According to DFT (LDA), HfTiS4 in Pmn21 has a calculated band gap of 0.00 eV.
At the DFT-PBEsol level, CaAg intermetallic in No. 63 shows a density of states within about 0.2 eV of the Fermi level of 0.573 states/eV per atom and a mean Fermi velocity of 5.688 10⁵ m/s.
At the DFT-PBEsol level, Ir3In intermetallic in No. 221 shows a bulk modulus of 279 GPa.
At the DFT (LDA) level, Ga2SiSe in I-42d shows a volume of 22.4 Å³ per atom.
According to DFT (LDA), silver indium telluride (AgInTe2) in No. 12 has a volume of 25.7 Å³ per atom. When AgInTe2 (I-42d) is measured, the volume is 33.02 Å³/atom (diffraction).
According to DFT (LDA), CsNa2YCl6 in R3 (remark: doubtful) has a mean electron effective mass of 1.01 electron masses.
According to HSE06+D3, CH2ClF in P21 (at 1 GPa) has a calculated smallest direct gap of 8.074 eV.
At the WC level, LaZrZnCd in I4/mmm shows a calculated band gap of 0.00 eV.
At the DFT-PBEsol level, BaPb2SnTe4 in P2/m shows a shear modulus (Hill average) of 21.35 GPa, a Young's modulus (Hill average) of 54.60 GPa, a Poisson's ratio (Hill average) of 0.279, a longitudinal speed of sound in a polycrystal of 3.154 km/s and a transverse speed of sound in a polycrystal of 1.747 km/s.
At the vdW-DF-cx level, InGa2N2As in No. 156 (at p = 5 GPa) shows a calculated band gap of 0.00 eV.
According to DFT-PBEsol, Ti3WRu2 in P4/mmm has a resistivity at 300 K of 9.9 μΩ cm.
At the MACE-MPA-0 (machine-learned potential) level, Sc4Nb3VSi4 in I-42m (remark: doubtful: the cell and its end members may not have kept one structure) shows an energy of mixing from ScNbSi and ScVSi in the P4/nmm structure of -2.489 meV/atom.
At the DFT (r2SCAN) level, Rb2PtTe2 in Immm (remark: without LO-TO splitting) shows a highest zone-center phonon frequency of 177 cm⁻¹.
According to HSE06+D3(BJ), 3R-niobium disulphide in No. 160 ((0001) plane strained biaxially by +1%, remaining dimensions unchanged) has a density of states within about 0.2 eV of the Fermi level of 0.732 states/eV per atom, a mean Fermi velocity of 2.863 10⁵ m/s, an energy relative to the unstrained cell of 2.957 meV/atom and a mean in-plane stress, positive in tension of 2.724 GPa.
According to PET-OMat-S (machine-learned potential), V4WRu intermetallic in No. 65 has a volume of 13.8 Å³ per atom.
According to DFT-PBEsol, Sc2ZnAl3 intermetallic in No. 166 ((0001)-plane biaxial strain: +0.75%) (remark: without LO-TO splitting) has a highest zone-center phonon frequency of 439 cm⁻¹.
At the DFT (r2SCAN) level, In3Ga2P3Sb2 in No. 160 shows a lowest optical phonon at the zone centre (negative if imaginary) of 27.11 cm⁻¹.
According to GW (G0W0@HSE06), CaZn3Se4 in Pm has a calculated smallest direct gap of 2.910 eV.
At the HSE06+BSE level, GeSiO4 in Cc shows a binding energy of the lowest direct exciton of 1.373 eV and a refractive index at 589 nm with excitons of 1.631.
According to DFT (LDA), Ru2Al2Ge (ruthenium aluminum germanide) in No. 164 (remark: doubtful: it includes the strain energy of another functional's geometry) has a formation energy of -0.38 eV per atom.
At the DFT (LDA) level, Pt2SSe3 in No. 8 (at p = 2 GPa) shows a density of states within about 0.2 eV of the Fermi level of 0.227 states/eV per atom.
At the PBEsol+SOC level, TaCo5 intermetallic in No. 65 shows a net magnetic moment of 0.83 μB per atom.
At the DFT (r2SCAN) level, In4SnO8 (indium tin oxide) in No. 12 (-2.4% uniaxial deformation along [001]) shows a volume of 14.4 Å³ per atom.
At the HISS level, Heusler ScCo2Sn (at p = 10 GPa) shows a calculated band gap of 0.00 eV.